{"formula": "Sr2SnSe5", "sg": "P21212", "xc": "rVV10", "lattice constant a [Å]": 12.301, "lattice constant b [Å]": 16.805, "lattice constant c [Å]": 8.701, "experiment": "a = 12.057, b = 16.583, c = 8.639 Å (293 K, diffraction, on the paper's own axes)"}